Computed values

compound  symmetry  case  method  result  measured
hexagonal Br<sub>3</sub>La  -  -  r2SCAN  average volume per atom 31.8 Å³ per atom  volume 30.98 Å³/atom (diffraction)
hexagonal BaPt  No. 194  -  r2SCAN  crystal density 9.05 g/cm³; signed distance to the hull of all other phases (positive above) -43 meV/atom; E<sub>coh</sub> per atom 4.75 eV atom⁻¹; total DOS at the Fermi energy 0.25 per eV per atom  -
Fe4Co3Ge  Im-3m  -  r2SCAN  maximum magnetic moment on an individual atom 2.90 μB; saturation magnetic polarisation J<sub>s</sub> 2.09 T; magnitude of the spin polarisation of the Fermi-level density of states 60 %; energetic preference for ferromagnetism over the lowest-lying alternative ordering 135 meV per magnetic atom  -
orthorhombic Ca<sub>2</sub>Si  No. 62  start: HSE06  GW (G₀W₀@HSE06)  calculated energy gap 0.92 eV  band gap 0.9 eV (298 K)
rhombohedral At<sub>3</sub>Cr  No. 148  -  r2SCAN+rVV10  calculated lowest direct bandgap 1.04 eV  -
monoclinic PbRbS<sub>2</sub>Tl  No. 11  -  r2SCAN+rVV10  crystal density 6.07 g/cm³; signed distance to the hull of all other phases (positive above) -20 meV/atom; E<sub>coh</sub> per atom 3.31 eV atom⁻¹  -
trigonal Br<sub>6</sub>PdV<sub>2</sub>  No. 162  -  r2SCAN+U+rVV10  average volume per atom 25.5 Å³ per atom  -
hexagonal Mo<sub>3</sub>NaS<sub>6</sub>  No. 182  -  r2SCAN  crystal density 4.15 g/cm³; signed distance to the hull of all other phases (positive above) 43 meV/atom; E<sub>coh</sub> per atom 4.54 eV atom⁻¹; total DOS at the Fermi energy 0.65 per eV per atom  -
hexagonal Mo<sub>3</sub>RbSe<sub>3</sub>  No. 176  -  r2SCAN  heat of formation -0.86 eV atom⁻¹  -
tetragonal Cd<sub>2</sub>S<sub>4</sub>Si  No. 121  -  r2SCAN  calculated energy gap 2.60 eV  -
Y12Ni2Cu2Zn3  Immm  -  r2SCAN+rVV10  crystal density 5.34 g/cm³; signed distance to the hull of all other phases (positive above) 52 meV/atom; E<sub>coh</sub> per atom 4.17 eV atom⁻¹; total DOS at the Fermi energy 0.58 per eV per atom  -
tetragonal AuBiIn<sub>3</sub>  No. 129  -  r2SCAN  modulus of elasticity in shear 16 GPa; Young's modulus E 42 GPa  -
tetragonal AuCsI<sub>2</sub>  No. 121  -  r2SCAN+rVV10  average volume per atom 43.0 Å³ per atom  -
cubic RhSn<sub>4</sub>  No. 227  -  PBE  heat of formation -0.19 eV atom⁻¹  -
cubic Cl<sub>6</sub>CoPdTl<sub>2</sub>  No. 225  -  r2SCAN+U  average volume per atom 24.0 Å³ per atom  -
tetragonal Be<sub>12</sub>Sc  No. 139  -  PBE  crystal density 2.17 g/cm³; E<sub>coh</sub> per atom 3.88 eV atom⁻¹; total DOS at the Fermi energy 0.20 per eV per atom  -